First-principles data

With BLYP, we obtain for Ag6BaP2 (No. 123) a density of states within about 0.4 eV of the Fermi level of 0.249 states/eV per atom.
With DFT-PBEsol, we obtain for GaInP2 (No. 26) a calculated smallest direct gap of 0.967 eV. Measurements on GaInP2 (alloy, F-43m) find a band gap of 1.9 eV (295 K).
Calculations on a substitutional Mo impurity at the W site in WH (No. 164) (1 in every 18 substituted) with DFT-PBEsol yield a density of states within about 0.4 eV of the Fermi level of 0.372 states/eV per atom.
With r2SCAN+rVV10, we obtain for the (100) surface of MgMnGe (P4/nmm) (9.6 Å film) (remark: doubtful) a work function of 4.22 eV.
Calculations on SnBa2Te3 (No. 15) with r2SCAN+SOC (remark: doubtful: it includes the strain energy of another functional's geometry) yield a formation energy of -1.45 eV per atom.
With PET-MAD-S 1.6 (machine-learned potential), we obtain for AgMgSr (No. 62) a lowest optical phonon at the zone centre (negative if imaginary) of 50.34 cm⁻¹.
Calculations on the (010) surface of double perovskite RhZnLa2O6 (11.3 Å thick film) with PET-OMat-S (machine-learned potential) yield a surface energy of 1.05 J/m².
Calculations on perovskite VScO3 with PBEsol+DMFT yield a calculated band gap of 0.71 eV.
Calculations on GeBiTe3 (No. 162) with PET-MAD-S 1.6+D3(BJ) (machine-learned potential) (remark: without LO-TO splitting) yield a highest zone-center phonon frequency of 280 cm⁻¹.
With DFT-PBEsol, we obtain for the (101) surface of Ru5TaSi4 (No. 123) (8.6 Å thick film) a calculated band gap of 0.00 eV.
With DFT (LDA), we obtain for a substitutional Bi impurity at the Cd site in CdBeGe2As4 (No. 82) (1 in every 5 substituted) a calculated gap between filled and empty levels of 0.000 eV.
Calculations on a neutral In vacancy defect in Al4Ga3InAs8 (No. 6) (64-site supercell, all Δμ = 0 relative to the elemental phases) with r2SCAN+D4 (remark: doubtful: it includes the strain energy of another functional's geometry) yield a formation energy of 3.61 eV.
Calculations on a neutral W vacancy (site 2 of 2) in W2TiMoTe8 (P3m1) (36-atom cell, from the pure elements) with DFT-HSE06 (remark: doubtful: it includes the strain energy of another functional's geometry) yield a formation energy of 3.78 eV.
With MACE-MPA-0 (machine-learned potential), we obtain for AuCo2Zr3 (No. 123) a volume of 17.6 Å³ per atom.
With HSEsol, we obtain for the (110) surface of RuW2Ta3 (No. 123) (9.0 Å thick film) a calculated band gap of 0.00 eV.
Calculations on neutral H at an interstitial site in RhBa2 (No. 164) (supercell size: 36 atoms, chemical potential limit: Rh-rich) with PET-MAD-S 1.6 (machine-learned potential) yield a formation energy of -0.52 eV.
Calculations on a substitutional Cl impurity at the Se site (site 2 of 4) in Zn7S3Se4 (No. 160) (1 in every 12 substituted) with DFT-HSE06 yield a calculated widest gap near the Fermi level of 2.093 eV and a calculated gap between filled and empty levels of 0.000 eV.
Calculations on CaPb4Te2Se3 (Cm) with DFT-r2SCAN yield a volume of 31.2 Å³ per atom.
With DFT-r2SCAN, we obtain for a substitutional N impurity at the Se site in Nb5Se4 (No. 87) (1 in every 12 substituted) a density of states within about 0.4 eV of the Fermi level of 0.493 states/eV per atom.
With rVV10, we obtain for a neutral Te vacancy defect (site 1 of 3) in Ga2In2SeTe3 (No. 156) (32 atoms/cell) a mean outward shift of the defect site's first shell of neighbours of -0.336 Å and a largest shift of a host atom of 0.357 Å.
With HISS, we obtain for a substitutional S impurity at the N site in AlSc3N2 (No. 194) (1 in every 16 substituted) a density of states within about 0.4 eV of the Fermi level of 0.246 states/eV per atom.
Calculations on the (10-10) surface of Sn2Sc6Si (No. 189) (13.3 Å thick film) with DFT-PBEsol yield a work function of 3.68 eV.
With GFN1-xTB (tight binding), we obtain for Al10As8BiP (No. 81) a volume of 22.9 Å³ per atom.
Calculations on the (11-20) surface of NaLiO2 (P63/mmc) (6.6 Å film) with DFT-PBEsol yield a surface energy of 0.74 J/m².